DFT results

TaFeSi (Pnma), (100)-oriented surface, 9.2-Å-thick slab by HSE06 -> net moment 0.8 μB per atom
CrWN2 (R3m), (11-20)-oriented surface, 8.5-Å-thick slab by HISS (remark: not the ground state) -> net moment 0.8 μB per atom
CrTi2TaN4 (P2/m) by HSE06 -> net moment 0.3 μB per atom
UAuSn (P6_3/mmc), (11-20)-oriented surface, 10.0-Å-thick slab by N12 -> net moment 1.0 μB per atom
VTlF2 (R-3m), (11-20) surface, 4.9 Å film by PBEsol -> net moment 0.7 μB per atom
MnCoGe (Pnma) by PBEsol -> net moment 1.2 μB per atom [experiment: net moment 1.29 μB/atom]
Pt5Ni4Cu (P4/mmm), (110)-oriented surface, 7.6-Å-thick slab by LDA -> net moment 0.4 μB per atom
GdCrO4, slab model of the (110) surface, t ≈ 10 Å, outermost O atoms replaced with S by PBEsol -> net moment 1.3 μB per atom
Pt4NiGa (Cmmm), (100)-oriented surface, 7.8-Å-thick slab by r2SCAN -> net moment 0.2 μB per atom
TiCo3Al2 (Cmmm), (010)-oriented surface, 12.2-Å-thick slab by PBEsol -> net moment 0.0 μB per atom
MnAs2F12 (P-1), freestanding sheet, 2 layers thick by r²SCAN+rVV10 -> net moment 0.3 μB per atom
Co3PtNi3 (P6_3/m), (0001)-oriented surface, 10.2-Å-thick slab by r2SCAN -> net moment 1.2 μB per atom
IrCo2Ni2Al5 (P4mm), (110) surface, 4.1 Å film by r2SCAN -> net moment 0.3 μB per atom
Cs2CdNiF6 (Fm-3m) by AM05 (remark: not the ground state) -> net moment 0.2 μB per atom
TlMnSbI6 (P312), (11-20)-oriented surface, 15.0-Å-thick slab by r²SCAN+rVV10 -> net moment 0.6 μB per atom
HoAgTe2 (P-421m), (100) surface, 3.5 Å film by WC -> net moment 1.0 μB per atom
H2MnOCl2 (Pnma), (100) surface, 8.9 Å film by HSE06 -> net moment 0.8 μB per atom
Fe3Pt2, slab model of the (001) surface, ~9 Å thick ({100} of the parent cubic lattice), outermost Fe replaced by Ru by MVS -> net moment 1.6 μB per atom
Mn2Ge (I4/mmm), (001)-oriented surface, 6.1-Å-thick slab by v2-sregTM -> net moment 1.1 μB per atom
FePt2 (I4/mmm), (001)-oriented surface, 11.3-Å-thick slab by HSE12s -> net moment 1.3 μB per atom
Co2Pt (Pnma), (100) surface, 5.1 Å film by HSE03 (remark: doubtful: the cells may be in different spin or electronic states, so their differences needn't come from the stated change) -> net moment 1.5 μB per atom
TiCo2Al2, slab model of the (100) surface, t ≈ 11 Å, outermost Al atoms replaced with Ge by PBEsol -> net moment 0.2 μB per atom
Mn2PtNi3 (P2/m) by r2SCAN -> net moment 1.6 μB per atom
USbS (P4/nmm), (100)-oriented surface, 10.0-Å-thick slab by LDA -> net moment 0.8 μB per atom